Simulation summary

We ran MACE-MPA-0 (machine-learned potential) on SrCo2GeP (space group No. 8) and found that its cell volume per atom is 17 Å³/atom.
We ran LDA on B2 NiHf (space group Pm-3m) and found that its cell volume per atom is 15 Å³/atom.
When Ni5Al6 (space group No. 71) ((001) plane strained biaxially by +2%) is calculated with r²SCAN, the cell volume per atom is 13 Å³/atom.
When RbZn2I5 (space group No. 5) is calculated with r²SCAN, the cell volume per atom is 42 Å³/atom.
We ran OFR2 on sphalerite-type CdSe (uniaxial strain ∥ [111]: +1.5%) and found that its cell volume per atom is 28 Å³/atom. In experiments on unstrained CdSe (P63mc), the volume is 28.05 Å³/atom (diffraction).
When ordered Ir2Si0.5Ge0.5 (space group No. 31) is calculated with PET-MAD-S 1.6 (machine-learned potential), the cell volume per atom is 14 Å³/atom.
We ran r²SCAN on HfFeCoIn (space group No. 216) and found that its cell volume per atom is 15 Å³/atom.
We ran SevenNet-0 (machine-learned potential) on RuAu2O2F4 (space group No. 12) and found that its cell volume per atom is 18 Å³/atom.
We ran LDA on NbIr4Al (space group No. 216) and found that its cell volume per atom is 16 Å³/atom.
We ran MACE-MPA-0 (machine-learned potential) on fluorite-type NpH2 ((001) plane strained biaxially by +0.8%) (remark: not the ground state) and found that its cell volume per atom is 12 Å³/atom.
We ran GFN1-xTB (tight binding) on ordered W0.75Mo0.25S1.75Te0.25 (space group No. 156) (remark: doubtful: it relaxed to a cell whose proportions differ from the given one's by over 8%) and found that its cell volume per atom is 17 Å³/atom.
When Ni2CuIn5 (space group No. 44) (under 16 GPa pressure) is calculated with PET-OMAD-S (machine-learned potential), the cell volume per atom is 16 Å³/atom.
We ran GGA-PBEsol on B1 CaO (uniaxial strain ∥ [110]: -2.4%) and found that its cell volume per atom is 13 Å³/atom. When unstrained CaO (Fm-3m) is measured, the volume is 13.91 Å³/atom (diffraction).
We ran PET-OMat-S (machine-learned potential) on MnAg3 (space group P4/mmm) and found that its cell volume per atom is 17 Å³/atom.
When VPO5 (space group P42/mbc) is calculated with WC, the cell volume per atom is 12 Å³/atom. In experiments on VPO5 (Pnma), the volume is 11.87 Å³/atom (diffraction).
When Pb4SnSTe4 (space group No. 139) (uniaxial strain ∥ [001]: -2.4%) is calculated with PET-OMAD-S (machine-learned potential), the cell volume per atom is 31 Å³/atom.
When ZrBi2 (space group Pnma) is calculated with PET-OMat-S (machine-learned potential), the cell volume per atom is 27 Å³/atom.
When Cr8Co6PdPt (space group No. 10) is calculated with r²SCAN, the cell volume per atom is 12 Å³/atom.
When cubic Laves phase ScNi2 (under 10 GPa pressure) is calculated with r²SCAN+rVV10, the cell volume per atom is 13 Å³/atom. In the lab, ScNi2 (Fd-3m) at ambient pressure shows a volume of 13.72 Å³/atom (diffraction).
When Rh3Ni (space group No. 166) is calculated with GGA-PBEsol, the cell volume per atom is 13 Å³/atom.
When Al4GaN4As (space group No. 119) is calculated with SCAN, the cell volume per atom is 12 Å³/atom.
When Ca2AgPt3 (space group No. 166) is calculated with MACE-MPA-0 (machine-learned potential), the cell volume per atom is 20 Å³/atom.
We ran GGA-PBEsol on Hf3Zr3GeSi2 (space group No. 189) and found that its cell volume per atom is 19 Å³/atom.
When RuPdAs (space group No. 216) is calculated with MS1, the cell volume per atom is 16 Å³/atom.